Formula  Symmetry  Theory  Atomic volume [Å³/atom]  experiment
Te  C2  rVV10  35.5  Te (P3121): volume = 33.94 Å³/atom (diffraction)
Co4Fe4PdPt3Ni4  #12  DFT (r2SCAN)  12.4  -
Al4Se3STe2  #8  DFT (r2SCAN)  28.1  -
Y2SiI2  #166  rev-vdW-DF2  31.8  -
SrAs2Se4  #1  DFT (r2SCAN)  29.8  -
lanthanum scandate  #148  DFT (PBEsol)  14.1  LaScO3 (Pnma): volume = 13.31 Å³/atom (diffraction)
Ta3W2Mo  #156  PET-OMat-S (machine-learned potential)  17.0  -
V5Sn  #65  PET-MAD-S 1.6 (machine-learned potential)  14.5  -
RhBi2  P21/c  MACE-MPA-0 (machine-learned potential)  25.4  volume = 24.14 Å³/atom (diffraction)
Ti4AlSb  C2/m  MACE-MPA-0 (machine-learned potential)  17.5  -
Cs2AgAuTe2  #187  PET-MAD-S 1.6 (machine-learned potential)  37.1  -
K4AuBr2Cl  #10  DFT (PBEsol)  34.3  -